When SiC (3-layer polytype, F-43m) is measured, the highest zone-centre phonon is 795 cm⁻¹ (Raman). rock-salt SiC was studied in PET-OMat-S (machine-learned potential) (remark: without LO-TO splitting), where its highest optical phonon frequency at Γ equals 419 cm-1.